First-principles data

In4P2AsSb in No. 115, -1.5% biaxial strain parallel to (001) by HSE => theoretical minimum vertical band gap 0.419 eV
Ga5InAs6 in No. 156 by GGA-PBEsol => ΔHf -0.3 eV per atom
ordered Al0.75In0.25N in No. 8, +0.75% uniaxial deformation along [010] by r²SCAN (remark: doubtful) => hole effective mass (harmonic mean over directions) 1.032 mₑ
Li2CdMn3O8 in No. 166 by GGA-PBE => K0 88 GPa
Ta2NbCo9 in No. 160 by GGA-PBEsol => D(E) averaged from about 0.4 eV below to about 0.4 eV above EF 1.079 states/eV per atom
lanthanum lutetium oxide in No. 156 by PW91 => ΔHf -3.4 eV per atom
GeBi2Sb2S7 in No. 156 by PBE0@PBE => theoretical minimum vertical band gap 1.403 eV
TlGaSSe in No. 187 by PET-OMAD-S+D3(BJ) (machine-learned potential) => volume 24 Å3/atom
wurtzite gallium nitride in No. 186, +1% uniaxial deformation along [11-20] by GW (G₀W₀@PBE) => theoretical energy band gap 3.0 eV [experiment: unstrained GaN (P63mc): band gap = 3.3 eV (298 K)]
CdTeMoO6, two-dimensional structure by LDA => valence band maximum below the vacuum level 8.1 eV
ordered Ta0.5Nb0.5N in No. 26 by GGA-PBE => ΔHf -0.8 eV per atom
titanium disilicide in No. 225 by PET-OMat-S (machine-learned potential) => volume 17 Å3/atom [experiment: TiSi2 (Fddd): volume = 14.14 Å³/atom (diffraction)]
CdNi2Cl6, two-dimensional structure by GGA-PBEsol => magnetization M 0.4 Bohr magnetons per atom
NaCuF2 in No. 123 by GGA-PBE => volume 12 Å3/atom
AlB2 in P6/mmm by GGA-PBE => D(E) averaged from about 0.2 eV below to about 0.2 eV above EF 0.123 states/eV per atom
MnFeCo6 in P4/mmm by PET-OMat-S (machine-learned potential) => volume 11 Å3/atom